compound	symmetry	system	theory	remark	result	experiment
Be₂Re	-	(101̄0)-cut slab, ~11 Å thick, outermost Be replaced by Ga	DFT (r2SCAN)	-	DOS within ~0.2 eV of EF 0.395 states/eV per atom	-
Cs₂PbSn₂Te₄	C2/m	-	hybrid DFT (HSE06)	-	shortest interatomic distance 2.850 angstrom	-
ordered AlP₀.₂₅As₀.₅Sb₀.₂₅(100) surface	I4̄2m	slab thickness = 5.7 Å	SG4	-	calculated Eg 0.49 eV	-
Ti₂Ru₄PtAl₃(112̄0) surface	R3m	slab thickness = 4.3 Å	PET-OMat-S (machine-learned potential)	-	surface formation energy 2.21 J/m^2	-
TaRuCo₂	I4/mmm	V_{Ta}×, 32-atom supercell	BEEF-vdW	-	DOS within ~0.4 eV of EF 1.280 states/eV per atom	-
LuMoO4Cl	P-1	(001) surface, 13.0 Å film	HISS+SOC	-	E_vac − E_VBM 9.53 eV	-
RuPd₅GeSi₂(110) surface	Amm2	slab thickness = 3.5 Å	r2SCAN+SOC	-	DOS within ~0.2 eV of EF 0.419 states/eV per atom	-
SrCoGe₂	R3̄m	-	hybrid DFT (HSE06)	-	calculated Eg 0.00 eV	-
ordered Hf₀.₈₇₅Ti₀.₁₂₅C	P4/mmm	V_{Hf}× (site 4 of 4), 32-atom simulation cell, with respect to the elemental phases	r2SCAN+D3(BJ)-ATM	-	energy of formation 9.75 eV	-
NiPtCu12	P-1	-	r2SCAN+rVV10	doubtful: it includes the strain energy of another functional's geometry	alloy formation enthalpy from the C2/m parent compounds NiCu₆ and PtCu₆ -5.693 meV atom⁻¹	-
HfZrSn(001) surface	Pnma	slab thickness = 13.6 Å	hybrid DFT (HSE06)	doubtful: it includes the strain energy of another functional's geometry	surface formation energy 1.83 J/m^2	-
BaOsF6	R-3	(11-20) surface, 7.5 Å film	DFT (r2SCAN)	-	magnetic moment 0.25 μ_B/atom	-
CsCl-type LaAg	Pm-3m	-	DFT (PBEsol)	-	atomic volume 26.4 Å3/atom	volume = 26.58 Å³/atom (diffraction)
ordered MoS₀.₅Te₁.₅	Pmm2	S_{Mo}× (site 1 of 4), 24-atom supercell	r2SCAN+rVV10	-	mean radial displacement of the defect's first coordination shell (positive outward) 0.254 angstrom; maximum host-atom displacement Δr_max 0.573 angstrom	-
CaBi₂F₈	-	(100)-cut slab, about 8 Å thick, orientation given in the ordered crystal's axes, with chlorine in place of the outermost fluorine	HISS	-	calculated minimum direct energy gap 2.221 eV	-
IrPt₂Al₃	Fmmm	Ge_{Al} (next to 4 Al, 2 Ir and 6 Pt), 1 of 12 replaced	r2SCAN+SOC	-	DOS within ~0.4 eV of EF 0.231 states/eV per atom	-
HgGaTeI	P3m1	-	r2SCAN+D3(BJ)	-	C44 8.01 GPa; VRH Poisson's ratio 0.260	-
Fe₃Pd₅(110) surface	P4/mmm	slab thickness = 9.6 Å	HSEsol	-	DOS within ~0.2 eV of EF 0.263 states/eV per atom; near-EF spin polarization -35.92 %; largest atomic spin magnetic moment 3.652 μ_B	-
MgSc₄C₂S(112̄0) surface	P6̄m2	slab thickness = 8.4 Å	SCAN+rVV10	doubtful: it includes the strain energy of another functional's geometry	surface formation energy 1.69 J/m^2	-
Mg3S2Se	Immm	(010) surface, 13.2 Å film	TASK	-	E_vac − E_CBM 0.85 eV	-
BeCdHgTe3	Cm	(010) surface, 4.3 Å film	hybrid DFT (HSE06)	-	calculated minimum direct energy gap 2.656 eV	-
Rb2VCl4Br2	I4/mmm	Cs substituting for Rb, 1 in 8	DFT (PBEsol)	-	DOS within ~0.4 eV of EF 0.442 states/eV per atom; near-EF spin polarization 99.11 %; net magnetic moment of the simulation cell (spin only) 4 μ_B; largest atomic spin magnetic moment 0.978 μ_B	-
HfPt₂NiSi₄	Pm	Pd_{Pt} (9-fold site), 1 of 8 replaced	DFT (PBEsol)	-	energy of substitution 0.27 eV	-
Mo₂Sb₃(100) surface	C2/m	slab thickness = 17.8 Å	DFT-LDA	doubtful: it includes the strain energy of another functional's geometry	surface formation energy 0.86 J/m^2	-